[r2SCAN] CsVMo2O8 in P-3m1, at 2 GPa: net magnetic moment = 0.17 μB/atom
[r2SCAN] Pd3Au5 in P4mm (remark: doubtful: it includes the strain energy of another functional's geometry): formation energy = -0.06 eV/atom
[PBE] SnSi4C2Ge3 in Cm, -1% uniaxial strain along [001]: computed band gap = 0.00 eV
[PBEsol] YScN2 in P4/mmm, tetragonal: elastic constant C44 = 141.6 GPa
[rVV10] SnSe in Cmcm, orthorhombic (remark: doubtful): hole mass (harmonic mean over directions) = 0.135 m_e; vs experiment: SnSe (orthorhombic, distorted NaCl, Pnma): hole mass = 0.15 m_e
[SevenNet-l3i5 (machine-learned potential)] CO2 in P6222: volume = 8.4 Å³/atom; vs experiment: CO2 (Pa-3): volume = 14.82 Å³/atom (150 K, diffraction)
[GW (G0W0@PBE)] Ga3AlO6 in R3, rhombohedral: computed smallest direct gap = 5.542 eV; vs experiment: Al0.5Ga1.5O3 (alloy, monoclinic beta, C2/m): band gap = 5.15 eV (film, XPS energy loss onset)
[LDA] Sc2InGa2N5 in R-3m, +2.25% biaxial strain in the (0001) plane: energy relative to the unstrained cell = 15.43 meV/atom, mean in-plane stress, positive in tension = 10.52 GPa